DFT results

Compound; Space group; System; experiment; Method; Remark; Result
4H-zinc sulfide; -; uniaxially strained by -1.2% along [11-20]; unstrained ZnS (4H, P63mc): band gap 3.85 eV; DFT-HSE06; -; calculated Eg^dir 3.403 eV
rhombohedral Cd3InAlS6; #160; -; -; HSE06+D3(BJ); -; "calculated Eg^dir 0.519 eV; orientationally averaged effective hole mass (harmonic average) 0.428 m_e"
Sn2TiS2Se4; P-3m1; -; -; DFT (LDA); -; calculated Eg^dir 0.259 eV
rhombohedral cadmium cyanamide; #166; (11-20) plane strained biaxially by +1.6%, remaining dimensions unchanged; -; DFT-r2SCAN; -; calculated Eg^dir 2.654 eV
triclinic ordered ZnSn0.75Ge0.25N2; #1; under 15 GPa; -; DFT-PBEsol; -; calculated Eg^dir 0.692 eV
orthorhombic AgRhGeS4; #74; at the lattice parameters of AgRhSnS4; -; DFT-r2SCAN; -; calculated Eg^dir 0.869 eV
ScVO4; I41/amd; on the lattice of DyVO4; unstrained ScVO4 (I41/amd): optical gap 3.49 eV (77 K, lowest band of the luminescence excitation spectrum); TASK; -; calculated Eg^dir 3.395 eV
half-Heusler ZrPtSn; -; uniaxially strained by -1.5% along [001]; -; DFT-r2SCAN; -; calculated Eg^dir 1.833 eV
anti-K2NiF4-type Ca4Bi2O; -; +6.75% [001]/[110] shear strain; -; revTPSS; -; calculated Eg^dir 1.108 eV
monoclinic GaBrI2; #12; under 1.5 GPa; -; OFR2; -; calculated Eg^dir 2.478 eV
cubic ordered RbMg0.5Zn0.5F3; #225; -; -; DFT-PBEsol; -; calculated Eg^dir 5.542 eV
cubic aluminum antimonide; #216; under 2 GPa; AlSb (F-43m): smallest direct gap 2.22 eV (single crystal, 300 K, p-type, electroreflectance); GLLB-SC; -; calculated Eg^dir 2.825 eV
tetragonal Rb2AgF5; #123; -; -; DFT-HSE06; doubtful; calculated Eg^dir 1.628 eV
monoclinic Pb3S2Se; #15; -; -; r²SCAN+rVV10; -; calculated Eg^dir 0.590 eV
cubic LiNbIrGa; #216; -; -; HSEsol; -; calculated Eg^dir 1.733 eV
FeSi-type ruthenium monosilicide; -; (111) in-plane biaxial strain of -3%; unstrained RuSi (P213): band gap 0.31 eV (activated resistivity); DFT-HSE06; doubtful; calculated Eg^dir 0.618 eV